First-principles data

## ZrSSe in P-3m1, free-standing 2D crystal, 4 layers
DFT-LDA results
ionization potential: 5.8 eV

## HfSe$_{2}$ in P-3m1, Sb dopant on a Se site, under -3% of biaxial strain in the (0001) plane, 1 in 18
PET-MAD-S 1.6+D3(BJ) (machine-learned potential) results
ΔE$_{sub}$: 2.7 eV

## ordered Ge$_{0.5}$Si$_{0.5}$S$_{2}$ in I-4
MACE-MPA-0 (machine-learned potential) results
polycrystalline shear modulus in the Voigt-Reuss-Hill approximation: 15.54 GPa
VRH Young's modulus: 38.05 GPa
elastic stiffness coefficient c$_{11}$: 44.14 GPa
elastic stiffness coefficient c$_{12}$: -0.37 GPa
elastic stiffness coefficient c$_{13}$: 20.87 GPa
elastic stiffness coefficient c$_{33}$: 46.02 GPa

## spinel CdY$_{2}$Se$_{4}$
MACE-MPA-0+D3(BJ) (machine-learned potential) results
cell volume per atom: 29 Å³ per atom

## Mo$_{6}$C$_{5}$(110) surface in C2/m, 13.3 Å film
DFT (PBE) results
surface energy: 1.9 J/m^2

## t-ZrO$_{2}$(100) surface, 3.6 Å film
HSE06 hybrid DFT results
theoretical E$_{g}$: 5.1 eV
measured: bulk ZrO2 (tetragonal, P42/nmc): band gap 5.8 eV

## Ag in Fm-3m
DFT (PBEsol) results
cell volume per atom: 17 Å³ per atom
measured: volume 17.06 Å³/atom (diffraction)

## SnSi$_{2}$Ge$_{3}$ in I-4m2
SevenNet-0 (machine-learned potential) results
formation energy per atom: 0.0 eV atom⁻¹

## Co$_{2}$GeS$_{2}$Se(001) surface in P2$_{1}$, 11.1 Å film
DFT (PBEsol) results
mean distance to the closest neighbouring atom: 2.212 angstrom
distance between the top and bottom atomic planes of the slab: 9.784 angstrom
minimum interatomic distance: 2.090 angstrom

## SiC(100) surface in Ama2, 8.6 Å film
DFT (PBEsol) results
surface energy: 0.5 J/m^2
measured: SiC (phase not stated): mean surface energy 2.8 J/m² (ceramic)

## ZnCuS$_{2}$ in P3m1, Sb dopant on a Cu site, under +2% of biaxial strain in the (0001) plane, 1 in 9
r²SCAN+SOC results
DOS within ~0.4 eV of E$_{F}$: 0.368 states/eV per atom

## CoIrMn$_{2}$Ge$_{2}$(11-20) surface in P-6m2, 8.3 Å film
DFT (PBEsol) results
total magnetic moment per atom: 1.2 Bohr magnetons per atom

## SnZnO$_{3}$ in C2/m
SevenNet-0+D3(BJ) (machine-learned potential) results
formation energy per atom: -1.6 eV atom⁻¹

## Cd$_{2}$PCl(11-20) surface in R3m, 4.3 Å film
DFT (PBEsol) results
ionization potential: 5.7 eV

## NaKTe(001) surface in Pnma, 4.7 Å film
HSE06@PBE results
E$_{vac}$ − E$_{CBM}$: 1.2 eV

## ordered Hf$_{0.8}$Zr$_{0.2}$C in C2/m
DFT (PBEsol) results
DOS within ~0.4 eV of E$_{F}$: 0.148 states/eV per atom